DFT results

ZrMn6GaSi5 (P-6m2) was studied in GGA-PBEsol, where its average volume per atom equals 12.6 Å³/atom.
Within GGA-PBEsol, FeCuS2 (I-4) (+4.5% uniaxial strain along [001]) is found to have an average volume per atom of 17.0 Å³/atom. Experiment gives unstrained FeCuS2 (I-42d) a volume of 18.22 Å³/atom (diffraction).
Within rVV10, C6H6IAs (P21/m) is found to have a theoretical Eg of 2.15 eV.
In4RuIrBa2 (Amm2) was studied in BLYP (remark: doubtful: it includes the strain energy of another functional's geometry), where its ΔHf equals -0.29 eV per atom.
FeSbSe (P21/c) (-2.4% biaxial strain in the (001) plane) was studied in r²SCAN, where its average volume per atom equals 17.3 Å³/atom.
Mo2Ti (P63/mmc) was studied in r²SCAN, where its average volume per atom equals 16.8 Å³/atom.
Within r²SCAN, Al4NiPtRu2 (P4mm) is found to have a ΔHf of -0.82 eV per atom.
Within PET-MAD-S 1.6 (machine-learned potential), Be4HgSSe4 (R3m) is found to have a lowest zone-center optical phonon frequency (negative if imaginary) of 28.41 cm⁻¹.